Simulation summary

formula & symmetry & case & experiment & theory & calculated minimum direct energy gap [eV] \\
\hline
monoclinic ordered Sn$_{0.25}$Ge$_{0.75}$Se & No. 6 & - & - & rev-vdW-DF2 & 0.789 \\
chalcopyrite AgAlSe$_2$ & No. 122 & ε$_{biax}$ = -1.5% in the (110) plane & unstrained AgAlSe2 (I-42d): band gap = 2.55 eV & HSE06@PBE & 2.153 \\